First-principles data

Crystal & Symmetry & System & Method & Remark & Result & measured \\
\hline
RbCr₃As₃ & P2₁/m, no. 11 & NM calculation & DFT-r2SCAN & - & volumetric mass density 4.94 g/cm^3; cohesive energy per atom 3.00 eV atom⁻¹; DOS at EF 0.284 per eV per atom & - \\
KCuHfSe3 & Cmcm & - & r2SCAN+rVV10 & - & volumetric mass density 6.13 g/cm^3; cohesive energy per atom 4.60 eV atom⁻¹ & - \\
CsZnBi & P213 & - & DFT-PBE & - & computed smallest direct band-gap energy Eg,dir 0.36 eV & - \\
anduoite (RuAs₂) & - & - & DFT-r2SCAN & - & magnetic moment per atom 0.0 Bohr magnetons per atom & - \\
CsHgCl₃ & Pmm2, no. 25 & - & r2SCAN+rVV10 & - & volume per atom 30 Å³/atom & CsHgCl3 (P21/c): volume = 31.11 Å³/atom (diffraction) \\
Na2CaSiO4 & P213 & - & DD-r2SCANH & - & difference between the lowest direct and fundamental band gaps (E_dir − Eg) in DD-r2SCANH 0.03 eV & - \\
LiMg₂Au & P6₃/mmc, no. 194 & - & DFT-r2SCAN & - & magnetic moment per atom 0.0 Bohr magnetons per atom & - \\
antiperovskite Sc₃SnC & - & - & DFT-r2SCAN & - & width of the transparency window above the lowest plasmon 0.25 eV; hyperbolic bandwidth 0.00 eV; chroma √(a*² + b*²) 5; lightness index L* 73; red–green coordinate a* 0.00; b* color value (+ yellow, − blue) 5 & - \\
Ag4PbP10 & R3m & - & DFT-r2SCAN & - & magnetic moment per atom 0.0 Bohr magnetons per atom & - \\
MAX-phase Ti₂GaC & - & - & DFT-r2SCAN & - & volumetric mass density 5.41 g/cm^3; decomposition energy (negative if stable) -18 meV per atom; cohesive energy per atom 5.81 eV atom⁻¹; DOS at EF 0.31 per eV per atom & - \\
Bi₂S₂IBr & Pmm2, no. 25 & - & DFT-HSE06 & - & computed smallest direct band-gap energy Eg,dir 1.96 eV & - \\
GeSiO₄ & I4₁md, no. 109 & - & DFT-r2SCAN & - & volumetric mass density 5.34 g/cm^3; decomposition energy (negative if stable) 97 meV per atom; cohesive energy per atom 5.64 eV atom⁻¹ & - \\
SrSc₂S₄ & Cmcm, no. 63 & - & DFT-HSE06 & - & volume per atom 22 Å³/atom & SrSc2S4 (Pnma): volume = 21.44 Å³/atom (diffraction) \\
ScAl₂B₄ & Immm, no. 71 & - & DFT-PBEsol & - & formation energy -0.5 eV atom⁻¹ & - \\
K₄CdBi₂ & R3̄m, no. 166 & - & DFT-HSE06 & - & computed band gap 0.9 eV & - \\
MgHg₂TeO₆ & C2/m, no. 12 & - & DFT-r2SCAN & - & computed smallest direct band-gap energy Eg,dir 1.00 eV & - \\
YbCoIn₅ & P4/mmm, no. 123 & - & phonons alone in PBEsol, at 300 K & - & electron mean free path λ (300 K) 13.9 nm & - \\
SrPmAlO₄ & I4mm, no. 107 & - & DFT-r2SCAN & 4f moments left out & magnetic moment per atom 0.0 Bohr magnetons per atom & - \\
Nd₂Ti₃O₉ & C2/m, no. 12 & - & DFT-PBEsol & - & formation energy -3.3 eV atom⁻¹ & - \\
HoBiCd₂O₆ & R3, no. 146 & - & DFT-r2SCAN & - & formation energy -1.8 eV atom⁻¹ & - \\
Cs₂PdBr₄ & P4/mmm, no. 123 & - & DD-r2SCANH with spin-orbit coupling & - & difference between the lowest direct and fundamental band gaps (E_dir − Eg) in DD-r2SCANH 0.04 eV & - \\
LiSbTe2 & R-3m & - & DFT-r2SCAN & - & ε∞ (r2SCAN) 17.23 & - \\
Cs₂ZnTiSe₄ & I4̄, no. 82 & - & r2SCAN+rVV10 & - & volume per atom 33 Å³/atom & - \\
AgHgSI & Pna2₁, no. 33 & - & DFT-HSE06 & - & computed smallest direct band-gap energy Eg,dir 2.51 eV & - \\